First-principles data

compound; space group; case; theory; remark; average volume per atom [Å3/atom]; experimental value
Ga₂GeTe₄; C2/m, #12; -; DFT (r2SCAN); doubtful: this method may have relaxed the cell to another structure than the given one; 31.3; -
LuMgNO; P4/mmm, #123; -; DFT-PBEsol; -; 11.8; -
CdCu₂GeTeSe₃; Cm, #8; -; DFT (LDA); -; 23.5; -
Nb₃RuMo₄ intermetallic; P4/mmm, #123; -; DFT (r2SCAN); -; 16.2; -
hexagonal Sb₂Te; P-3m1, #164; -; HSE06+D3(BJ); -; 29.6; -
yttrium gallium aluminum carbide Y₂GaAlC; P4/mmm, #123; -; hybrid DFT (HSE06); -; 19.2; -
BaSn₂ intermetallic; Pnma, #62; -; DFT (r2SCAN); -; 37.3; BaSn2 (P-3m1): volume = 34.65 Å³/atom (293 K, diffraction)
strontium magnesium thallium chloride SrMgTl₂Cl₆; R-3, #148; -; DFT (r2SCAN); -; 28.9; -
Al₂BAs₃; P3m1, #156; +0.5% [0001] uniaxial strain; N12; -; 19.4; -
NbRh intermetallic; P2/m, #10; 12 GPa; PET-OMat-S (machine-learned potential); -; 15.2; NbRh (P4/mmm) at ambient pressure: volume = 15.38 Å³/atom (diffraction)
barium indium aluminum telluride BaInAlTe₄; P4/nbm, #125; -; MACE-MPA-0 (machine-learned potential); -; 39.4; -
CdPb₂HgSTe₃; Pm, #6; -; PET-OMAD-S (machine-learned potential); -; 35.5; -
NiAu₂In₄ intermetallic; R-3m, #166; -; hybrid DFT (HSE06); -; 21.5; -
AgO; P42/mmc; -; DFT (LDA); -; 13.7; AgO (C2/c): volume = 13.33 Å³/atom (diffraction)
HfTi₃Ru₂Pt₂Sb₄; C2, #5; -; DFT (r2SCAN); -; 19.8; -
barium silver silicide BaAgSi; P6₃/mmc, #194; -; DFT-PBEsol; -; 26.9; -
BeHg₅Se₄Te₂; P3m1, #156; -; DFT-PBEsol; -; 28.7; -
cadmium mercury telluride Cd₄HgTe₅; R3m, #160; 8 GPa; DFT-PBEsol; -; 29.8; -
CePdP; P63/mmc; -; HISS; -; 20.4; -
WPt3; P63/mmc; -; hybrid DFT (HSE06); -; 15.1; -
rubidium gold hydride Rb₂AuH₅; I4mm, #107; under biaxial strain of +2.4% in the (001) plane; HISS+SOC; -; 20.4; -
Zr₂AgGa intermetallic; P4/mmm, #123; -; DFT (r2SCAN); -; 19.1; -
InVO₄ (indium orthovanadate); I4₁/a, #88; -; CAM-B3LYP; -; 11.0; InVO4 (Cmcm): volume = 13.53 Å³/atom (diffraction)
TaNbCN; P6₃mc, #186; -; DFT (LDA); -; 10.8; -
V₅Au intermetallic; Cmmm, #65; -; SOGGA11; -; 14.6; -
V4C3O; Cmmm; -; DFT-PBEsol; -; 8.8; -
orthorhombic platinum monogermanide; -; under biaxial strain of -3% in the (001) plane; r2SCAN+D3(BJ)-ATM; -; 15.8; unstrained PtGe (Pnma): volume = 16.14 Å³/atom (diffraction)
platinum lead bismuth oxide PtPbBiO₆; P312, #149; under biaxial strain of -1.2% in the (0001) plane; vdW-DF3-opt2; -; 14.1; -
Hg3CdS2Se2; Cmm2; -; B1WC; -; 26.7; -
Ca₂Pt₅AuAl₄ intermetallic; Cmmm, #65; -0.75% [001] uniaxial strain; HSE12; -; 17.8; -
rubidium potassium sulfide Rb₃KS₂; P-4m2, #115; -; PET-OMat-S (machine-learned potential); -; 38.8; -
SnSH₂; Cm, #8; -; rVV10; -; 21.5; -